Computed values

1. LuSiGeNbO8 (space group I-4m2, tetragonal), at 2 GPa: rVV10 mean atomic volume 11.6 A^3/atom
2. ordered Hf0.25Zr0.75O2 (space group P-4m2, tetragonal): vdW-DF mean atomic volume 11.9 A^3/atom
3. CrNbS4 (space group P-6m2, hexagonal): r2SCAN+rVV10 (remark: doubtful) mean atomic volume 17.9 A^3/atom
4. TaO2Br (tantalum dioxybromide) (space group P4/mmm, tetragonal): SevenNet-l3i5 (machine-learned potential) mean atomic volume 20.3 A^3/atom
5. Hf2ZrTiO8 (space group P2, monoclinic): PBEsol mean atomic volume 13.3 A^3/atom
6. Ag6InSn (space group Pmm2, orthorhombic), +1.5% biaxial strain in the (100) plane: LDA mean atomic volume 18.3 A^3/atom
7. Sc3RuC4 (space group Immm, orthorhombic): r2SCAN mean atomic volume 11.5 A^3/atom; vs experimental value: volume = 11.51 Å³/atom (293 K, diffraction)
8. Fe2Si (diiron silicide) (space group P63/mmc, hexagonal), at 3 GPa: MACE-MPA-0 (machine-learned potential) mean atomic volume 11.0 A^3/atom